First-principles data

With PBE+D3(BJ), we obtain for a sheet of ZrTiSe4 (space group P2/m) (1 layer) a ΔH_f of -1.09 eV atom⁻¹.
Calculations on stishovite (SiO₂) with PBE0@PBE yield a calculated E_g of 7.90 eV. When SiO2 (P42/mnm) is measured, the optical gap is 8.75 eV (single crystal, 290 K, optical absorption threshold).
Calculations on neutral Te on the Se site in ZrSeTe (space group P6̄m2, No. 187) (supercell size: 24 atoms) with PBE+D3(BJ) yield an average outward movement of the atoms coordinating the defect site of 0.096 Å and a maximum change in position of a host atom of 0.127 Å.
Calculations on BeSiCTe (space group R3m, No. 160) with r²SCAN+D3(BJ) yield an electronic density of states near the Fermi level (within about 0.2 eV) of 0.168 states/eV per atom and an average band velocity magnitude at E_F of 5.952 10⁵ m/s.